With GFN1-xTB (tight binding), we obtain for orthorhombic ordered Si0.5Ge0.5 [#51] (under uniaxial strain of -1.6% in the [001] direction) a total energy per atom referenced to zero strain of 1.380 meV/atom and an applied uniaxial stress (σ > 0 for tension) of -1.172 GPa.
With RPBE, we obtain for fluorite-type PtAl2 [Fm-3m] an enthalpy of formation of -0.85 eV per atom. Experimentally, it has a formation enthalpy of -252 kJ/mol (quoted from the de Boer and Pretorius compilations).
Calculations on tetragonal BeLiP [#129] (+1% equibiaxial strain in (001)) with PBE yield a total energy per atom referenced to zero strain of 1.285 meV/atom and a mean in-plane stress σ∥ (positive = tensile) of 1.643 GPa.
With PW91, we obtain for hexagonal ordered Ta0.25Nb0.75N [#187] (+1.5% [0001] uniaxial strain, lateral dimensions fixed) a density of states N(E) averaged over approximately EF ± 0.2 eV of 0.081 states/eV per atom.
With PBEsol, we obtain for Rb2NbPAs [Immm] an enthalpy of formation of -0.03 eV per atom.
With PBEsol, we obtain for monoclinic HgCd2MgTe4 [#8] (+2.4% [001] uniaxial strain, lateral dimensions fixed) an average nearest-neighbor distance ⟨dNN⟩ of 2.815 Å, a shortest Te–neighbor distance in the first coordination shell of 2.804 Å and a maximum first-shell Te–neighbour separation r_max of 2.849 Å.
With PET-OMat-S+D3(BJ) (machine-learned potential), we obtain for trigonal ordered AlP0.5As0.5 [#156] a volume of 21.5 Å3/atom.
Calculations on orthorhombic Mo5Nb2 [#69] (+2% [100] uniaxial strain, lateral dimensions fixed) with PBE yield a density of states N(E) averaged over approximately EF ± 0.2 eV of 0.539 states/eV per atom.